Calculated properties

Task: estimate the revPBE0 result for C$_4$H$_5$ClN$_2$O$_4$ [P2$_1$/c] (at 3 GPa).
Answer: theoretical smallest direct gap 5.633 eV

Q: What does HSE06 give for AgCuHgSnTe$_4$ [I$\bar{4}$] (+1.5% uniaxial strain along [100])?
A: The theoretical smallest direct gap is 0.226 eV.

Q: What does TM give for HSSc [P$\bar{6}$m2]?
A: The theoretical smallest direct gap is 1.141 eV.

Task: estimate the GW (G0W0 from HSE06) result for C12H14N4O6Cd [P-1].
Answer: theoretical smallest direct gap 5.833 eV

Q: What does PBEsol+D3(BJ) give for Zn4Sn3SiP8 [C2] (+2.4% biaxial strain in the (001) plane)?
A: The theoretical smallest direct gap is 0.880 eV.

Task: estimate the HSE12s result for Hg$_3$Pb$_2$SSe$_4$ [R3m] (remark: doubtful: the cells may differ in a second way, such as a distortion that only some of them made, so their differences needn't come from the stated change).
Answer: theoretical smallest direct gap 1.161 eV

Task: estimate the HSE06 result for a nanosheet of MoS$_4$Sn.
Answer: theoretical smallest direct gap 0.358 eV

Q: What does DD-RSH-CAM give for CsLa$_2$O$_4$Rb [P$\bar{6}$m2] (-3% uniaxial strain along [1-100], other dimensions held)?
A: The theoretical smallest direct gap is 5.602 eV and the median energy of the optical transitions is 11.72 eV.

Q: What does rev-vdW-DF2 give for MgGeO3 [P21/m] (+3% uniaxial strain along [010])?
A: The theoretical smallest direct gap is 2.904 eV.
As measured, unstrained MgGeO3 (Pbca) has an optical gap of 5.68 eV (polycrystal, 295 K, diffuse reflectance).

Q: What does r2SCANh give for Cl$_6$NiRa [R$\bar{3}$m] (on the lattice of RaPdCl6)?
A: The theoretical smallest direct gap is 1.030 eV.

Task: estimate the DD-r2SCANH result for BaBr$_2$HgO$_2$Pb [Cm].
Answer: theoretical smallest direct gap 4.725 eV

Task: estimate the PBEsol+SOC result for AlGeLaN$_2$O$_2$ [P3m1].
Answer: theoretical smallest direct gap 1.356 eV

Q: What does HSE06 give for AlCu$_2$InO$_4$ [P2/m] (-1% biaxial strain in the (100) plane)?
A: The theoretical smallest direct gap is 2.279 eV.

Q: What does LDA give for ordered In$_{0.75}$Ga$_{0.25}$S [Cm] (+2% biaxial strain in the (100) plane)?
A: The theoretical smallest direct gap is 0.301 eV.

Task: estimate the DSH result for BrCd$_2$Cl$_3$O$_4$Pb$_4$ [P1] (-1.5% biaxial strain in the (010) plane).
Answer: theoretical smallest direct gap 4.288 eV

Q: What does HSE03 give for α-B [R-3m] (+1.6% uniaxial strain along [11-20])?
A: The theoretical smallest direct gap is 2.377 eV and the hole mass (harmonic mean over directions) is 0.278 m_e.
Experiment gives B (amorphous) a smallest direct gap of 2.08 eV (298 K, onset of direct absorption, tentative assignment, 0.37 um film, optical absorption). Experiment gives unstrained B (β-rhombohedral, R-3m) a hole mass of 1.8 m_e.

Q: What does AM05 give for silver selenide [Pn$\bar{3}$m]?
A: The theoretical smallest direct gap is 1.547 eV.
In experiments on Ag2Se (P212121), the band gap is 0.2 eV (polycrystal).

Task: estimate the MN12-SX result for zinc tantalate [C2] (+2.4% biaxial strain in the (001) plane).
Answer: theoretical smallest direct gap 5.707 eV
Experiment gives unstrained ZnTa2O6 (Pbcn) a band gap of 4.36 eV.

Q: What does evGW@r2SCAN give for Cd$_3$S$_2$Se [P6$_3$mc] (at 2 GPa)?
A: The theoretical smallest direct gap is 2.093 eV and the median energy of the optical transitions is 6.922 eV.

Q: What does BEEF-vdW give for TlSe-type In$_{0.5}$Ga$_{0.5}$Se (+2.4% uniaxial strain along [110])?
A: The theoretical smallest direct gap is 0.203 eV.

Q: What does PBEsol give for CsN$_4$RbV$_2$ [F$\bar{4}$3m] (-2.4% biaxial strain in the (001) plane)?
A: The theoretical smallest direct gap is 0.522 eV.

Q: What does PBE0 give for AuNaS [Cmcm]?
A: The theoretical smallest direct gap is 4.061 eV.

Q: What does SCAN+rVV10 give for HfSi5N8 [I-4] (+2% biaxial strain in the (001) plane)?
A: The theoretical smallest direct gap is 3.899 eV.

Q: What does WC give for Al$_6$GaP$_8$Sc [P3m1]?
A: The theoretical smallest direct gap is 1.839 eV.